DFT results

| crystal | symmetry | case | method | computed band gap [eV] | experiment |
|---|---|---|---|---|---|
| fluorite-type PtSn$_2$ | - | - | HSE12s+SOC | 0.0 | - |
| Be$_3$ZnTe$_4$ (beryllium zinc telluride) | P$\bar{4}$3m | - | DFT-HSE06 | 2.7 | - |
| H$_2$InCl$_5$ | P1 | - | evGW0@r²SCAN | 6.9 | - |
| intermetallic Au$_2$Cu$_3$ | I4/mmm | pressure: 3 GPa | AM05 | 0.0 | - |
| intermetallic MoRh$_2$Al | I4/mmm | - | optPBE-vdW | 0.0 | - |
| Sc$_4$As$_3$S | Cmmm | - | HISS | 0.0 | - |
| CaGeBr4 | C2/m | - | DFT-r2SCAN | 2.9 | - |
| Sc$_2$AlN$_3$ (scandium aluminum nitride) | C2/m | shear strain of +2.25% between the [010] and [100] directions | DD-r²SCANH | 1.5 | - |
| scheelite-type CaMoO4 | I41/a | - | r²SCAN50 | 8.2 | band gap 3.87 eV (powder, optical band gap) |
| antiperovskite tetracobalt nitride | - | uniaxial [111] strain of +1% | rSCAN | 0.0 | - |
| InGaSSe$_2$ | Cc | - | DFT-HSE06 | 2.1 | - |
| Sn$_2$TaSe$_4$Te$_2$ | P3m1 | - | HSE06+D3(BJ) | 0.0 | - |
| AlSc$_4$InN$_6$ (aluminum scandium indium nitride) | P3m1 | - | DFT (LDA) | 0.3 | - |
| Sc3TiZn4 | P4/mmm | - | DFT-PBEsol | 0.0 | - |
| HfSeS | P3m1 | 1:1 superlattice | r²SCAN+D3(BJ) | 1.0 | - |
| ordered MgSe$_{0.5}$Te$_{0.5}$ | I$\bar{4}$2d | -1.5% equibiaxial strain in (100) | evGW0@PBEsol | 3.6 | - |
| Fr$_2$Rb$_4$IBr$_5$ | C2/m | - | DFT-PBEsol | 3.7 | - |
| AgAlSiSe$_4$ | I$\bar{4}$ | - | DFT-HSE06 | 2.9 | - |
| Be2Cd2STe3 | Pmm2 | on the lattice of Be2Hg2STe3 | DFT-HSE06 | 1.9 | - |
| Pb$_2$MgSSe$_2$ | Imm2 | uniaxial [100] strain of +0.75% | optB88-vdW | 0.8 | - |
| Be$_2$Sn$_2$PAs$_3$ | C2 | -1.5% equibiaxial strain in (001) | rMS-RPBEl | 0.8 | - |
| intermetallic CdZrZn | P4/nmm | - | DFT-r2SCAN | 0.0 | - |
| ε-indium(II) selenide | - | - | r²SCAN+D3(BJ) | 0.8 | band gap 1.31 eV (4 K, near-band-edge photoluminescence peak) |
| TaMoPd10 | C2/m | - | DFT-r2SCAN | 0.0 | - |